{"formula": "SiC", "sg": "R-3m", "xc": "non-SCC DFTB (tight binding)", "volume [Å³/atom]": 11.0, "expt.": "SiC (R3m): volume = 10.35 Å³/atom (diffraction)"}
{"formula": "B1 MgSe", "xc": "PET-OMAD-S (machine-learned potential)", "volume [Å³/atom]": 20.2}